Computed values

When Ag₃CsO₂ in P-3m1, no. 164 is calculated with SevenNet-l3i5 (machine-learned potential) (remark: without LO-TO splitting), the ω_max(Γ) is 534 cm^-1.

We ran DFT-PBEsol on NbPbBaKO₆ in F-43m, no. 216 (remark: without LO-TO splitting) and found that its ω_max(Γ) is 788 cm^-1.

When a sheet of Ga2SeS is calculated with SCAN (remark: without LO-TO splitting), the ω_max(Γ) is 351 cm^-1.

We ran DFT-PBEsol on GeSiO4 in Cmmm (remark: without LO-TO splitting) and found that its ω_max(Γ) is 871 cm^-1.

When GaAl3N4 in P-43m (at 12 GPa) is calculated with DFT-PBEsol (remark: without LO-TO splitting), the ω_max(Γ) is 749 cm^-1.

When ordered Ge₀.₃₇₅Si₀.₆₂₅ in Cm, no. 8 (+1.5% uniaxial deformation along [100]) is calculated with DFT (LDA) (remark: without LO-TO splitting), the ω_max(Γ) is 487 cm^-1.

When TaScC₂ in R-3m, no. 166 is calculated with DFT (r2SCAN) (remark: without LO-TO splitting), the ω_max(Γ) is 725 cm^-1.

When zinc-blende GaBi in F-43m is calculated with PBE+SOC (remark: without LO-TO splitting), the ω_max(Γ) is 171 cm^-1.

When Cu₂BaS₂ in I4/mmm, no. 139 (-2% uniaxial deformation along [100]) is calculated with DFT-PBEsol (remark: without LO-TO splitting), the ω_max(Γ) is 303 cm^-1.

We ran DFT-PBEsol on α-Rh₂O₃ (+1% (0001) biaxial strain) (remark: without LO-TO splitting) and found that its ω_max(Γ) is 618 cm^-1.

We ran PET-MAD-S 1.6 (machine-learned potential) on BiSbO₄ in Cmmm, no. 65 (remark: without LO-TO splitting) and found that its ω_max(Γ) is 696 cm^-1. Experimentally, BiSbO4 (C2/c) has a highest zone-centre phonon of 783 cm⁻¹ (powder, Raman).

When Ag₂Au₃ in P-3m1, no. 164 is calculated with SevenNet-0 (machine-learned potential) (remark: without LO-TO splitting), the ω_max(Γ) is 158 cm^-1.